{"compound": "CaGa2O4", "space_group": "Fd-3m", "system": "sodium incorporated on the calcium sublattice (Na_Ca), 1 in every 4 substituted", "method": "PET-OMat-S (machine-learned potential)", "substitution energy [eV]": 4.26}
{"compound": "FePt2", "space_group": "I4/mmm", "system": "(001) surface, 11.3 Å film", "method": "HSE06", "density of states within about 0.2 eV of the Fermi energy [states/eV per atom]": 0.414, "DOS spin polarization near EF [%]": -30.67, "largest local spin magnetic moment μ_spin [μB]": 3.536}
{"compound": "AsP3", "system": "lead incorporated on the arsenic sublattice (Pb_As) in a sheet, 1 in every 12 substituted", "method": "HSE06", "calculated largest Eg near the Fermi energy [eV]": 1.118, "net magnetic moment of the simulation cell (spin only) [μB]": 1, "largest local spin magnetic moment μ_spin [μB]": 0.166, "calculated ε(lowest unoccupied) − ε(highest occupied) [eV]": 0.497}
{"compound": "PtSSe", "space_group": "R-3m", "method": "HSE06+D3", "a [Å]": 3.607, "cell length c [Å]": 32.49, "theoretical density [g/cc]": 8.329, "mean nearest-neighbour distance [Å]": 2.421, "mean interlayer d-spacing [Å]": 5.416}
{"compound": "SbSr4Te3", "space_group": "Pm-3m", "system": "neutral vacant strontium site (Va_Sr) (next to 6 Te), supercell size: 32 atoms, reference: pure elements", "method": "r2SCAN", "energy of formation [eV]": 6.26}
{"compound": "BCaPdPt3", "space_group": "P6/mmm", "system": "neutral vacant boron site (Va_B), supercell size: 36 atoms", "method": "r2SCAN+SOC", "density of states within about 0.4 eV of the Fermi energy [states/eV per atom]": 0.458}
{"compound": "AsCuGa2Se2", "space_group": "I-4m2", "system": "bismuth incorporated on the selenium sublattice (Bi_Se), 1 in every 10 substituted", "method": "HSE06", "remark": "doubtful: a hybrid seldom loses a moment, so this one has probably kept a false state from its start", "calculated largest Eg near the Fermi energy [eV]": 0.346, "calculated ε(lowest unoccupied) − ε(highest occupied) [eV]": 0.000, "net magnetic moment of the simulation cell (spin only) [μB]": 0.000, "largest local spin magnetic moment μ_spin [μB]": 0.000}
{"compound": "FeGa8Ir4Mn", "space_group": "C2/m", "method": "PBEsol+DMFT", "largest paramagnetic-state d-shell local moment at long times [μB]": 3.203, "largest instantaneous d-electron local moment [μB]": 3.413}
{"compound": "RbSbO2", "space_group": "C2/c", "system": "(001) surface, 9.3 Å film", "method": "HSE12s+SOC", "remark": "doubtful: it includes the strain energy of another functional's geometry", "E_surf [J/m²]": 0.28}
{"compound": "Al12V", "space_group": "Im-3", "system": "neutral aluminum interstitial (Al_i), supercell size: 52 atoms", "method": "r2SCAN", "density of states within about 0.4 eV of the Fermi energy [states/eV per atom]": 0.440}
{"compound": "Ga3NbZr4(101) slab", "space_group": "I4/mcm", "system": "9.4 Å thick", "method": "r2SCAN", "mean nearest-neighbour distance [Å]": 2.750, "film thickness measured between the outermost atomic centers [Å]": 8.175, "shortest interatomic distance d_min [Å]": 2.564}
{"compound": "FrHgLiSe2", "space_group": "I-4m2", "system": "bismuth incorporated on the selenium sublattice (Bi_Se), 1 in every 10 substituted", "method": "PBEsol", "substitution energy [eV]": 2.11}
{"compound": "In3GaAl2Sb6", "space_group": "P2", "system": "Tl substituting for Al, 1 in 4", "method": "TASK", "calculated largest Eg near the Fermi energy [eV]": 0.588, "calculated ε(lowest unoccupied) − ε(highest occupied) [eV]": 0.588}
{"compound": "D024 Pd3Zr", "method": "r2SCAN+SOC", "E_form [eV atom⁻¹]": -0.85, "experimental value": "formation enthalpy = -337.6 kJ/mol (powder, direct synthesis calorimetry)"}
{"compound": "natisite-type GeNa2O5Ti", "system": "antimony incorporated on the germanium sublattice (Sb_Ge), 1 in every 4 substituted", "method": "r2SCAN+D3(BJ)-ATM", "net magnetic moment of the simulation cell (spin only) [μB]": 1, "largest local spin magnetic moment μ_spin [μB]": 0.126}
{"compound": "In2La6Sb", "system": "(10-10)-cut slab, slab thickness of about 8 Å, indexed in the ordered cell, In atoms nearest the surface replaced with Zn", "method": "PBEsol", "mean nearest-neighbour distance [Å]": 3.127, "out-of-plane distance between the outermost atoms [Å]": 5.311, "dNN between a substituted site and the rest of the film [Å]": 2.968}